With PW91, we obtain for HfMoN₂ (#164) (remark: doubtful: it includes the strain energy of another functional's geometry) a heat of formation of -0.83 eV per atom.
With HSE06@PBE, we obtain for Zn₂PI (#156) a theoretical min. direct gap of 1.731 eV.
Calculations on Nd₂Fe₄Al₃C₃ (#63) with PBE yield a unit-cell edge length a of 9.384 angstrom, a cell length b of 5.414 angstrom and a cell length c of 13.07 angstrom.
With MACE-MPA-0 (machine-learned potential), we obtain for In₂GaYN₄ (#6) (remark: without LO-TO splitting) a top zone-centre optical mode of 566 cm⁻¹.
Calculations on Ta₂WMo₂ (#107) ((001) in-plane biaxial strain of +1.5%, no out-of-plane cell relaxation) with PBE yield a DOS near EF (about ±0.2 eV) of 0.523 states/eV per atom, an E(ε) − E(0) of 12.96 meV/atom and a mean in-plane stress (negative in compression) of 8.000 GPa.
Calculations on Ba2ZrTiO6 (P4/mmm) (+3% biaxial strain in the (001) plane, other dimensions held) with PBE (remark: doubtful) yield a reciprocal of the direction-averaged inverse hole effective mass of 1.249 m0.
Calculations on ZnSnO3 (C2/m) (+3.6% uniaxial strain along [010]) with PBEsol yield a unit-cell edge length a of 12.62 angstrom, a cell length b of 3.351 angstrom, a cell length c of 6.042 angstrom, a crystal density of 6.229 g/cc, an average nearest-neighbor distance of 1.962 angstrom and a smallest first-neighbour distance of oxygen of 1.925 angstrom.
Calculations on YGaAlN3 (Imm2) (at 4 GPa) with PBE yield a theoretical min. direct gap of 1.439 eV.
Measurements on unstrained SnO2 (P42/mnm) find a highest zone-centre phonon of 781 cm⁻¹ (Raman). Calculations on SnO2 (P42/mnm) (on the lattice of RuO2) with r2SCAN (remark: without LO-TO splitting) yield a top zone-centre optical mode of 965 cm⁻¹.
With PBEsol, we obtain for a sheet of HfTiS₆ (remark: doubtful) an E_vac − E_CBM of 5.25 eV.
Calculations on MnHfO₂Br₂ (#25) ([010] axis strained uniaxially by +3.6%) with rev-vdW-DF2 yield a net spin moment of 0.00 Bohr magnetons per atom.
With optB88-vdW, we obtain for Ga₃Al₃As₅Sb (#156) a heat of formation of -0.37 eV per atom.